Calculated properties

cristobalite-type boron arsenate, temperature: 300 by Boltzmann equation in the hybrid HSE06 -> mean lattice thermal conductivity in HSE06 at 300 K 42.5 W/(m K), lattice thermal conductivity in its worst direction at 300 K by the Boltzmann equation in HSE06 35.67 W/(m K), ratio of the best direction's lattice thermal conductivity to the worst's at 300 K by the Boltzmann equation in HSE06 1.29, mean width of the phonons, as a share of their frequency, at 300 K by the Boltzmann equation in HSE06 0.76 %, share of the lattice thermal conductivity that is tunnelling between modes at 300 K by the Boltzmann equation in HSE06 0.25 %
calcium telluride (P6_3/mmc, no. 194) by r2SCAN -> density 4.27 g/cm³, energy above competing phases 14 meV/atom, cohesive energy 4.09 eV/atom [expt.: CaTe (B1, Fm-3m): density = 4.33 g/cm³; CaTe (Fm-3m): cohesive energy = 662 kJ/mol (heats of formation)]
Sb3Sc2Te (110) (P4mm, no. 99) by r2SCAN -> surface energy 0.4 J/m²
InGe2Te4 (R-3m) by rev-vdW-DF2 -> energy of formation -0.1 eV per atom
Ti8C4Bi (C2/m) by r2SCAN -> plasma energy in r2SCAN 2.61 eV, resistivity at 300 K of a square wire 8 nm wide in r2SCAN 38.7 μΩ cm, phonon-limited resistivity at 77 K by Ziman's formula in r2SCAN 4.97 μΩ cm, Drude lifetime of the electrons at 300 K in r2SCAN 14.2 fs, rise of the phonon-limited resistivity with temperature at 300 K in r2SCAN 0.420 % per K, ratio of the highest to the lowest resistivity by direction in r2SCAN 3.46
ordered Cs0.5Li0.5GaSCl2 (P1, no. 1), temperature: 300 by HSE06 -> lattice thermal conductivity along c at 300 K by the Boltzmann equation in HSE06 0.57 W/(m K)
Li2Ge2O5 (Imm2) by r2SCAN -> density 3.78 g/cm³, energy above competing phases 75 meV/atom, cohesive energy 4.74 eV/atom
zirconium(IV) nitride (Cmmm, no. 65) by r2SCAN -> shear modulus 133 GPa, Young's modulus 325 GPa [expt.: Zr3N4 (Pnma): Young's modulus = 171.5 GPa (film, mean of five paired hardness and modulus readings)]